Q: What does PBE+U give for the strontium nickel manganese oxide SrNiMn₃O₈ (space group R-3m, rhombohedral)?
A: The heat of formation is -2.05 eV per atom.

Q: What does LDA give for fluorite-type nickel disilicide?
A: The cell volume per atom is 12.8 Å³ per atom.
As measured, it has a volume of 13.17 Å³/atom (diffraction).

Task: estimate the r2SCAN+D3(BJ) result for beta-GaS (space group P63/mmc) (started as P63/mmc).
Answer: relative energy vs. the P-6m2 polymorph -0.14 meV atom⁻¹

Q: What does r2SCAN give for the hafnium tantalum tungsten carbide HfTa₄W₂C₇ (space group R3m, rhombohedral) (+1.5% biaxial strain in the (0001) plane, other dimensions held)?
A: The average nearest-neighbor distance ⟨d_NN⟩ is 2.241 Å, the minimum distance from Hf to its nearest neighbors is 2.302 Å and the longest Hf bond length in the first coordination shell is 2.304 Å.

Task: estimate the r2SCAN result for the sodium tantalum niobium oxide Na₂TaNbO₆ (space group Fm-3m, cubic).
Answer: a-axis lattice constant 7.896 Å, mass density 5.611 g/cm^3, average nearest-neighbor distance ⟨d_NN⟩ 2.137 Å, minimum distance from Nb to its nearest neighbors 1.973 Å and longest Nb bond length in the first coordination shell 1.973 Å

Q: What does PBEsol give for HfGe2SiO8 (space group C2/m)?
A: The mass density is 6.853 g/cm^3, the average nearest-neighbor distance ⟨d_NN⟩ is 1.847 Å, the a-axis lattice constant is 8.787 Å, the lattice constant b is 5.911 Å, the lattice constant c is 4.479 Å and the β (conventional cell) is 91.60 deg.

Q: What does GFN1-xTB (tight binding) give for a sheet of WMoSe4 (+1.5% uniaxial strain in its plane, at right angles to a shortest lattice vector, other dimensions held)?
A: The frequency of the lowest Γ-point optical mode (negative values denote imaginary frequencies) is 87.55 cm⁻¹.

Q: What does EAM (force field) give for AgCu₂Co₂ intermetallic (space group R3m, rhombohedral) (remark: without LO-TO splitting)?
A: The highest optical phonon frequency at Γ is 274 cm⁻¹.

Task: estimate the LDA result for 4H-SiC (space group P63mc) (+0.75% biaxial strain in the (0001) plane).
Answer: cell volume per atom 10.3 Å³ per atom
Experiment gives unstrained SiC (24-layer polytype, R3m) a volume of 10.37 Å³/atom (diffraction).

Task: estimate the r2SCAN result for VW (space group Cmmm) (+1% biaxial strain in the (001) plane).
Answer: N(E_F) 0.901 states/eV per atom and average v_F 4.938 10⁵ m/s

Task: estimate the PBEsol result for the platinum palladium silicide PtPdSi₂ (space group Pmn2₁, orthorhombic) (+2.4% biaxial strain in the (100) plane).
Answer: cell volume per atom 15.0 Å³ per atom

Q: What does PBE give for the tungsten hafnium oxide WHfO₄ (space group Pmn2₁, orthorhombic)?
A: The mass density is 9.675 g/cm^3, the average nearest-neighbor distance ⟨d_NN⟩ is 2.021 Å, the a-axis lattice constant is 3.035 Å, the lattice constant b is 9.821 Å, the lattice constant c is 4.910 Å and the Hf-site bond length averaged over the 6 nearest neighbours is 2.083 Å.

Q: What does PBE give for the indium aluminum oxide In₃AlO₆ (space group R32, rhombohedral) (R3 order with 38% unlike pairs)?
A: The energy difference ΔE with respect to the R3 arrangement having 50% dissimilar-atom pairs is 2.502 meV atom⁻¹.

Task: estimate the r2SCAN result for a sheet of BiAs₃Se₃Te₃ (on the lattice of BiSb3Se3Te3).
Answer: ionization potential (IP) 5.64 eV

Q: What does PBE give for a sheet of hafnium zirconium sulfide HfZr₃S₈?
A: The EA is 5.27 eV.

Q: What does PBE give for the indium scandium oxide InScO₃ (space group R3m, rhombohedral)?
A: The cell volume per atom is 14.7 Å³ per atom.

Task: estimate the LDA result for TiBr2 (space group P-3m1).
Answer: net spin moment 0.00 μB/atom

Task: estimate the PET-OMat-S (machine-learned potential) result for the tungsten vanadium silicide WVSi (space group I4mm, tetragonal).
Answer: cell volume per atom 14.1 Å³ per atom

Q: What does PET-OMat-S (machine-learned potential) give for the hafnium zirconium titanium nitride Hf₂ZrTi₂N₅ (space group Cm, monoclinic) (+1.2% biaxial strain in the (010) plane)?
A: The cell volume per atom is 11.2 Å³ per atom.

Task: estimate the MS2 result for BaSrZr2O6 (space group Imm2).
Answer: computed direct band gap 3.926 eV

Q: What does MACE-MPA-0 (machine-learned potential) give for the strontium bismuth tantalum oxide Sr₂BiTaO₆ (space group I4/m, tetragonal)?
A: The heat of formation is -2.68 eV per atom.

Task: estimate the PW91 result for MgZn4Se3Te2 (space group R3m) (on the lattice of MgCd4Se3Te2) (remark: doubtful: the gap is so narrow that the bands may be inverted).
Answer: hole eff. mass (directional harmonic avg.) 0.194 m₀

Q: What does PBEsol give for NiAg intermetallic (space group R-3m, rhombohedral) (on the lattice of NiCu)?
A: The average v_F is 3.783 10⁵ m/s and the maximum local spin moment is 0.000 μB.

Task: estimate the PBE result for GeSi₃C₆ (space group Cm, monoclinic) (+2% biaxial strain in the (001) plane, other dimensions held).
Answer: average nearest-neighbor distance ⟨d_NN⟩ 1.740 Å, minimum distance from Ge to its nearest neighbors 2.274 Å and longest Ge bond length in the first coordination shell 2.450 Å

Task: estimate the LAK result for Li₂HOI (space group Pnma, orthorhombic).
Answer: heat of formation -1.64 eV per atom

Task: estimate the PBEsol result for HfSnSi2O8 (space group Pm) (+3% biaxial strain in the (001) plane).
Answer: computed VBM–CBM gap 2.22 eV

Q: What does PBEsol give for GdYH₂O₄ (space group Pm, monoclinic)?
A: The cell volume per atom is 11.1 Å³ per atom.

Task: estimate the HSE06@PBE result for SiGe₅N₈ (space group Pm, monoclinic) (-1.5% uniaxial strain along [010], other dimensions held).
Answer: computed direct band gap 4.147 eV

Task: estimate the MACE-MPA-0 (machine-learned potential) result for Al₃AsS₃ (space group R3m, rhombohedral).
Answer: shear modulus (VRH average) 14.11 GPa, VRH-averaged elastic modulus E 37.35 GPa, elastic tensor component C11 61.03 GPa, elastic tensor component C12 33.47 GPa, elastic tensor component C13 21.93 GPa and elastic tensor component C33 46.89 GPa

Task: estimate the SevenNet-0 (machine-learned potential) result for TiTaNi2Al4 (space group Pmm2) (remark: doubtful: it relaxed to a cell whose proportions differ from the given one's by over 8%).
Answer: bulk modulus K 138 GPa

Task: estimate the r2SCAN result for SiO₂ (silica) (space group P3₁21, trigonal) (+3.6% biaxial strain in the (0001) plane, other dimensions held) (remark: without LO-TO splitting).
Answer: highest optical phonon frequency at Γ 1173 cm⁻¹
In experiments on unstrained SiO2 (P3221), the highest zone-centre phonon is 1157 cm⁻¹ (1.5 K, infrared reflectivity fit).

Q: What does r2SCAN give for Ta₃Ge₄Si₂ (space group C2, monoclinic) (+2.25% shear strain between [010] and [001])?
A: The density of states within about 0.2 eV of the Fermi energy is 0.360 states/eV per atom, the strain energy is 3.068 meV atom⁻¹ and the shearing stress is 2.849 GPa.